{"formula": "Mo2SSe2Te", "sg": "Cm", "case": "two-dimensional (2D) nanosheet, 3 layers", "xc": "LDA", "computed Eg [eV]": 0.8}
{"formula": "AuO", "sg": "P2_1/c", "xc": "HISS", "computed Eg [eV]": 1.4}
{"formula": "(11-20)-oriented ScAuIn surface", "sg": "P6_3/mmc", "case": "9.5 Å film", "xc": "r²SCAN", "computed Eg [eV]": 0.0}
{"formula": "(001)-oriented ZrPtGe surface", "sg": "Pnma", "case": "7.7 Å film", "xc": "HSEsol", "computed Eg [eV]": 0.0}
{"formula": "(11-20)-oriented Ru5Ni2 surface", "sg": "R-3m", "case": "5.3 Å film", "xc": "HSE06", "computed Eg [eV]": 0.0}
{"formula": "La2AsSe", "sg": "P4/mmm", "xc": "HSE06", "computed Eg [eV]": 0.0}
{"formula": "Be2ZnCdSi4P8", "sg": "C2", "xc": "r²SCAN", "computed Eg [eV]": 0.0}
{"formula": "(11-20)-oriented Sc4Zn3Al surface", "sg": "R-3m", "case": "4.7 Å film", "xc": "PBEsol", "computed Eg [eV]": 0.0}
{"formula": "Ba2AlGa3O8", "sg": "P3", "xc": "M08-SO", "computed Eg [eV]": 7.1}
{"formula": "MgBiO3", "sg": "R-3", "xc": "HSE06", "computed Eg [eV]": 2.0}
{"formula": "(001)-oriented Sc5Sb4Te surface", "sg": "I4/m", "case": "5.8 Å film", "xc": "r²SCAN", "computed Eg [eV]": 0.0}
{"formula": "Ag2CuInS4", "sg": "I-4", "xc": "HSE06", "computed Eg [eV]": 0.0}
{"formula": "(0001)-oriented Mg2RuSn surface", "sg": "P6_3/mmc", "case": "8.6 Å film", "xc": "HSE06", "computed Eg [eV]": 0.0}
{"formula": "(001)-oriented Zr2TiRh3 surface", "sg": "Immm", "case": "14.6 Å film", "xc": "HSE06", "computed Eg [eV]": 0.0}
{"formula": "In2S3", "sg": "Cm", "case": "two-dimensional (2D) nanosheet, 1 layer", "xc": "r²SCAN+D3(BJ)", "computed Eg [eV]": 1.8, "measured": "bulk In2S3 (β, I41/amd): band gap = 2.1 eV (indirect)"}
{"formula": "YSc4AlN6", "sg": "P3m1", "xc": "HSE06", "computed Eg [eV]": 1.1}
{"formula": "(11-20)-oriented BaAgZn2 surface", "sg": "R-3m", "case": "9.0 Å film", "xc": "optB88-vdW", "computed Eg [eV]": 0.0}
{"formula": "(10-10)-oriented Sc3CoIn3Ge2 surface", "sg": "P-62m", "case": "12.1 Å film", "xc": "HSE06", "computed Eg [eV]": 0.0}
{"formula": "CoPd4Ni3", "sg": "P3m1", "case": "(11-20) surface, 3.9 Å film", "xc": "PBEsol", "computed Eg [eV]": 0.0}
{"formula": "SrLaCo", "sg": "Cmcm", "xc": "PBEsol+DMFT", "computed Eg [eV]": 0.0}
{"formula": "(11-20)-oriented Ca2Ni3CuSi2 surface", "sg": "P3m1", "case": "7.9 Å film", "xc": "HSE06", "computed Eg [eV]": 0.0}
{"formula": "MgPtIn", "sg": "I4mm", "xc": "r²SCAN", "computed Eg [eV]": 0.0}
{"formula": "Zr2Co", "sg": "I4/mcm", "xc": "LDA", "computed Eg [eV]": 0.0, "measured": "band gap = 0 eV (a metal, no gap)"}
{"formula": "AlSCl", "sg": "P3m1", "case": "two-dimensional (2D) nanosheet, 2 layers", "xc": "HSE06+D3", "computed Eg [eV]": 3.3}
{"formula": "Ca2Pd2Cu", "case": "(100)-oriented film, about 7 Å thick (on the ordered crystal's own axes)", "xc": "HSE06", "computed Eg [eV]": 0.0}
{"formula": "Co2HfSi2", "sg": "Fmmm", "xc": "HISS+SOC", "computed Eg [eV]": 0.0}
{"formula": "Al2PSb", "sg": "Fdd2", "xc": "DSH", "computed Eg [eV]": 1.9}
{"formula": "(100)-oriented PbSnS2 surface", "sg": "Pmmn", "case": "6.2 Å film", "xc": "HSE06", "computed Eg [eV]": 0.0, "measured": "bulk PbSnS2 (Pnma): optical gap = 1.05 eV"}
{"formula": "Cu5In", "sg": "P-62m", "case": "(10-10) surface, 4.0 Å film", "xc": "HSE06", "computed Eg [eV]": 0.0}
{"formula": "delafossite CuAlO2", "sg": "R-3m", "xc": "DD-PBE0", "computed Eg [eV]": 3.7}
{"formula": "Ga8Te5Se2S", "sg": "Pm", "xc": "HSE06+D3(BJ)", "computed Eg [eV]": 1.2}
{"formula": "(110)-oriented MnPtCuAl surface", "sg": "F-43m", "case": "10.6 Å film", "xc": "r²SCAN", "computed Eg [eV]": 0.0}